Q: What does LDA give for Zn3AgKS2O2 [#8] (remark: doubtful)?
A: The directionally averaged hole effective mass (harmonic mean) is 1.702 m₀.

Q: What does r2SCAN+D3(BJ) give for AuCN [#183]?
A: The lattice parameter a is 3.344 Å, the density is 7.538 g/cc and the average nearest-neighbor distance is 1.416 Å.
Experiment gives it a = 3.4, c = 5.09 Å (hexagonal) and a density of 7.2 g/cm³ (hexagonal, 298 K).

Task: estimate the HSE12+SOC result for MoTa3 [#129].
Answer: atomic volume 17.3 Å³/atom

Q: What does PBEsol give for NbKO3 [#38] (biaxially strained by +2.4% in the (001) plane)?
A: The strain energy E_s is 14.87 meV atom⁻¹ and the avg. in-plane stress (+ = tension) is 7.424 GPa.

Task: estimate the PBEsol result for Zn2RhSc [#139].
Answer: Θ_D (elastic) 338.1 K

Q: What does MACE-MPA-0 (machine-learned potential) give for Ba2CaAl [P4/mmm]?
A: The lowest zone-center optical phonon frequency (negative if imaginary) is 57.69 cm-1.

Q: What does PBEsol give for Heusler SnPd2Ti [#225]?
A: The atomic volume is 16.2 Å³/atom.

Q: What does HSE06 give for Ge2N2S [#139] (remark: doubtful)?
A: The theoretical band gap is 0.40 eV.

Q: What does PBEsol give for Zn5Ag [#189]?
A: The lowest zone-center optical phonon frequency (negative if imaginary) is 100.5 cm-1, the phonon-limited basal-plane resistivity at room temperature is 7.399 μΩ cm, the phonon-limited resistivity along the c axis at room temperature is 3.895 μΩ cm, the λ_e-ph is 0.223 and the electronic mean free path ℓ at room temperature is 25.85 nm.

Q: What does rSCAN give for CuLa [#166]?
A: The atomic volume is 26.2 Å³/atom.

Q: What does PBEsol give for AlGa3AsSb3 [#25] (biaxially strained by +2.4% in the (100) plane)?
A: The strain energy E_s is 9.896 meV atom⁻¹ and the avg. in-plane stress (+ = tension) is 2.363 GPa.

Q: What does r2SCAN give for Pt4AlTa [#216]?
A: The atomic volume is 16.4 Å³/atom.

Task: estimate the DD-RSH-CAM result for PtKRbF6 [#149].
Answer: theoretical E_g (direct) 10.38 eV

Q: What does PET-MAD-S 1.6 (machine-learned potential) give for GaAlIn2Te4 [#5] (remark: doubtful: it relaxed to a cell whose proportions differ from the given one's by over 8%)?
A: The heat of formation is -0.38 eV/atom.

Task: estimate the PBEsol result for Pt6Ge2Si [P-62m].
Answer: density 16.64 g/cc, average nearest-neighbor distance 2.475 Å, lattice parameter a 6.605 Å, c lattice constant 3.549 Å and average distance from the Pt site to the atoms in its nearest-neighbour shell 2.804 Å

Q: What does HLE17 give for alpha-AgGaO2 [R-3m]?
A: The theoretical band gap is 1.45 eV.
Experiment gives it a band gap of 2.5 eV (3-layer polytype, powder, diffuse reflectance).

Task: estimate the PBEsol result for Mg6AlGa [P4/mmm].
Answer: bulk modulus B_0 46 GPa

Task: estimate the TM result for Ba2Ag2Al [Immm].
Answer: atomic volume 28.9 Å³/atom

Task: estimate the HSE06 result for Ni2RuFeY4 [#139].
Answer: atomic volume 19.2 Å³/atom

Q: What does AM05 give for CdZnSrF6 [#149] (biaxially strained by +1% in the (0001) plane)?
A: The theoretical band gap is 4.37 eV.

Task: estimate the r2SCAN result for Al3AuCa3Ge2 [#189].
Answer: density 4.857 g/cc, average nearest-neighbor distance 2.819 Å, lattice parameter a 7.000 Å, c lattice constant 4.377 Å and mean bond length between the Au site and its 9 nearest neighbours 2.827 Å

Q: What does PET-MAD-S 1.6 (machine-learned potential) give for cubic SnCaO3?
A: The atomic volume is 13.0 Å³/atom.
In the lab, it shows a volume of 10.97 Å³/atom (diffraction).

Task: estimate the PET-OMAD-S (machine-learned potential) result for CdBeGe2P4 [#82].
Answer: bulk modulus B_0 80 GPa

Q: What does PBEsol give for NaAlH4 [Cmcm]?
A: The CBM effective mass is 0.77 m₀.

Q: What does LDA give for Al4ZnCu [#141]?
A: The near-Fermi-level density of states (DOS, window half-width ≈ 0.4 eV) is 0.264 states/eV per atom.

Task: estimate the RPA@r2SCAN result for Na3PO4 [#121].
Answer: heat of formation -2.37 eV/atom
Measurements on Na3PO4 (tetragonal, P-421c) find a formation enthalpy of -2.484 eV/atom (298 K).

Task: estimate the PET-OMat-S (machine-learned potential) result for BiLiRb2 [#63].
Answer: Voigt–Reuss–Hill shear modulus 4.97 GPa, Hill-averaged Young's modulus 12.98 GPa, Poisson's ratio (Voigt–Reuss–Hill average) 0.306, aggregate compressional wave velocity V_P 2.174 km/s, transverse sound velocity v_t of the polycrystalline aggregate 1.149 km/s and Θ_D (elastic) 109.4 K

Task: estimate the HSE06 result for AlYSc3N5 [#107] (remark: without LO-TO splitting).
Answer: ω_max(Γ) 834 cm-1

Q: What does LDA give for LaAu4Sn [P6/mmm]?
A: The near-Fermi-level density of states (DOS, window half-width ≈ 0.2 eV) is 0.489 states/eV per atom.

Q: What does PET-OMat-S (machine-learned potential) give for KCN [Pmmn]?
A: The atomic volume is 23.6 Å³/atom.

Q: What does LDA give for Ga5ZnHf2 [#65]?
A: The theoretical band gap is 0.00 eV.

Task: estimate the PBEsol+SOC result for GaFe [#63] (remark: not the ground state).
Answer: near-Fermi-level density of states (DOS, window half-width ≈ 0.2 eV) 0.899 states/eV per atom, largest single-site spin moment (m_max) 2.011 μ_B and max. abs. orbital moment on a single atom 0.075 μ_B